DFT results

| formula | symmetry | system | measured | theory | remark | result |
|---|---|---|---|---|---|---|
| MnPO₃ | C2/m, No. 12 | - | - | r2SCAN meta-GGA | - | largest atomic spin magnetic moment 4.514 Bohr magnetons |
| GeS | - | sheet | - | DFT (PBE) | doubtful: it relaxed to a cell whose proportions differ from the given one's by over 8% | conduction band minimum below the vacuum level 3.3 eV |
| Ni₃LiNa₂O₆ | P1̄, No. 2 | (010)-plane biaxial strain: -4.5% | - | DFT (PBEsol) | - | longest Na bond length in the first coordination shell 2.318 Å; strain perpendicular to the (010) plane 4.074 % |
| Ge₂SnTiO₆ | Amm2, No. 38 | - | - | PW91 | doubtful: it includes the strain energy of another functional's geometry | heat of formation -1.7 eV per atom |
| cuprous bromide-IV | P4/nmm, No. 129 | - | CuBr (F-43m): band gap 2.94 eV (298 K) | GW (G0W0@PBE) | - | calculated direct gap E_g,dir 1.885 eV |
| CaCuOS | Pmmm | - | - | DFT (PBEsol) | - | Fermi-surface average of v_F 6.299 10⁵ m/s |
| InPdY₂Ge₄ | P4/mmm, No. 123 | using the Y₂PdInSn₄ cell parameters | - | LAK | - | calculated band gap 0.0 eV |
| ZnCaCl₄ | - | isolated sheet | - | PBE+D3(BJ) | - | IP 8.1 eV |
| W2Re2S4TeSe3 | Pm | at 2 GPa | - | PBE+D3(BJ) | - | a 5.569 Å; b-axis length 3.192 Å; c 12.37 Å; mass density 9.315 g/cc; avg. NN distance r_NN 2.442 Å; shortest bond length from Re to its first coordination sphere 2.359 Å |
| MgCdS2 | P3m1 | - | - | DFT (PBE) | - | lowest zone-center optical phonon frequency (negative if imaginary) 64.69 1/cm; average high-frequency dielectric constant 4.896 |
| zinc-blende ZnS | - | - | volume 19.84 Å³/atom (diffraction) | SCAN | - | atomic volume 19 Å3/atom |
| Ga2InAlAs4 | P3m1 | - | - | PBE0 | - | calculated band gap 1.3 eV |
| CsFeW2O8 | P-3c1 | - | - | PBE+U | - | largest atomic spin magnetic moment 4.380 Bohr magnetons |
| AlCa₃ | Fm3̄m, No. 225 | - | - | DFT (PBEsol) | - | atomic volume 30 Å3/atom |
| ordered Hf₀.₂₅Ti₀.₇₅O₂ | C222, No. 21 | under uniaxial strain of +1.5% in the [100] direction | - | SCAN | - | electron effective mass m* 0.72 m_e |
| WTa₂C₃ | C2/m, No. 12 | under uniaxial strain of +1.2% in the [010] direction | - | DFT (PBEsol) | - | atomic volume 11 Å3/atom |
| ScMgTe₂I | I4̄m2, No. 119 | - | - | PET-MAD-S 1.6 (machine-learned potential) | without LO-TO splitting | top zone-centre optical mode 276 1/cm |
| ordered Cd₀.₅Hg₀.₅Te | R3m, No. 160 | under uniaxial strain of -1.5% in the [11̄00] direction | - | PET-OMat-S (machine-learned potential) | - | energy relative to the unstrained structure 0.970 meV/atom; σ_uniaxial (tensile > 0) -0.563 GPa |
| hexagonal sodium bismuthide | P6₃/mmc, No. 194 | - | - | r2SCAN meta-GGA | - | lowest zone-center optical phonon frequency (negative if imaginary) 35.82 1/cm |
| Cu₂Ru | Fm3̄m, No. 225 | - | - | DFT (PBEsol) | doubtful | average DOS within approximately ±0.2 eV of the Fermi level 0.651 states/eV per atom; spin polarisation of the electronic states near the Fermi level -34.71 % |
| WNb₂CN₂ | P3m1, No. 156 | - | - | r2SCAN meta-GGA | - | average DOS within approximately ±0.2 eV of the Fermi level 0.162 states/eV per atom |
| MgHgPtGd | F4̄3m, No. 216 | at a pressure of 3 GPa | - | DFT (PBEsol) | - | net magnetic moment μ 1.8 Bohr magnetons per atom |
| hafnia (HfO₂) | Pca2₁, No. 29 | (001)-plane biaxial strain: -0.75% | unstrained HfO2 (phase not stated): smallest direct gap 5.9 eV | DFT (PBE) | - | calculated direct gap E_g,dir 4.561 eV |
| Hg₂MgTe₃ | I4̄m2, No. 119 | under uniaxial strain of -2.4% in the [110] direction | - | r2SCAN meta-GGA | - | atomic volume 35 Å3/atom |